DFT results

Task: estimate the GGA-PBE result for a sheet of ordered InCl0.5Br0.5 (under an in-plane biaxial strain of +3%) (remark: doubtful).
Answer: valence band maximum below the vacuum level 5.11 eV

Q: What does r²SCAN give for C1 N7 Nb8 (C2/m) (under uniaxial strain of +0.5% in the [100] direction)?
A: The atomic volume is 10.7 Å³/atom.

Q: What does PET-OMat-S (machine-learned potential) give for rock-salt SnAs (Fm-3m)?
A: The formation energy from the elements is -0.05 eV atom⁻¹.

Q: What does GGA-PBE give for Cd2 Mg1 S1 Te2 (Imm2) (+3% biaxial strain in (100), no Poisson relaxation)?
A: The mean nearest-neighbour (NN) spacing is 2.742 Å, the shortest center-to-vertex distance in the Mg coordination polyhedron is 2.567 Å and the longest Mg–X distance (X = first-shell neighbor) is 2.863 Å.

Q: What does GFN1-xTB (tight binding) give for ordered Hf0.25Zr0.5Ti0.25Se2 (P2/m) (+1% biaxial strain in (100), no Poisson relaxation)?
A: The average DOS within approximately ±0.4 eV of the Fermi level is 0.778 states/eV per atom.

Task: estimate the GGA-PBE result for InSbS2 (P-6m2) (remark: doubtful: it includes the strain energy of another functional's geometry).
Answer: formation energy from the elements -0.02 eV atom⁻¹

Task: estimate the r²SCAN result for AgInS2 (silver indium disulfide) (I4/mcm) (remark: doubtful).
Answer: average ε∞ 7.721 and directionally averaged long-wavelength refractive index 2.779
In experiments on AgInS2 (chalcopyrite, I-42d), the refractive index is 2.5.

Task: estimate the HSE06@PBE result for paraelectric lithium metaniobate (at a pressure of 6 GPa).
Answer: calculated band gap Eg 4.62 eV
Experiment gives LiNbO3 (trigonal, R3c) at ambient pressure a band gap of 4.0 eV.

Task: estimate the MACE-MPA-0+D3(BJ) (machine-learned potential) result for AlTaO4 (aluminum orthotantalate) (I41md).
Answer: atomic volume 10.5 Å³/atom
Experimentally, AlTaO4 (C2/m) has a volume of 11.73 Å³/atom (diffraction).

Q: What does MACE-MPA-0 (machine-learned potential) give for Ag1 Li1 Nb2 O6 (R3)?
A: The formation energy from the elements is -2.27 eV atom⁻¹.

Q: What does GGA-PBE give for ordered Si0.5Ge0.25Sn0.25 (P3m1)?
A: The atomic volume is 24.5 Å³/atom.

Task: estimate the HSE06@PBE result for ordered Sn0.125Si0.875C (P3m1) ((0001) plane strained biaxially by -1.6%).
Answer: calculated band gap Eg 1.50 eV

Task: estimate the GGA-PBE result for Nb2AlC MAX phase (using the Nb2GaC cell parameters).
Answer: average DOS within approximately ±0.2 eV of the Fermi level 0.409 states/eV per atom

Task: estimate the GGA-PBE result for Al2 Ga1 N7 Sc4 (R3m).
Answer: mass per unit volume 4.577 g/cm³, mean nearest-neighbour (NN) spacing 2.164 Å, unit cell dimension a 3.102 Å, lattice parameter c 52.45 Å and avg. NN distance at the Ga site (6 neighbors) 2.158 Å

Task: estimate the HSE06@PBE result for Ga2 La1 O6 Y1 (P4/mmm) (remark: doubtful: the pseudopotential, basis or grid may have caused an error).
Answer: calculated Eg^dir 4.960 eV

Q: What does r²SCAN give for VO2 (I4/mmm) (-0.5% biaxial strain in the (100) plane)?
A: The atomic volume is 23.4 Å³/atom.
Experiment gives unstrained VO2 (P21/c) a volume of 9.79 Å³/atom (diffraction).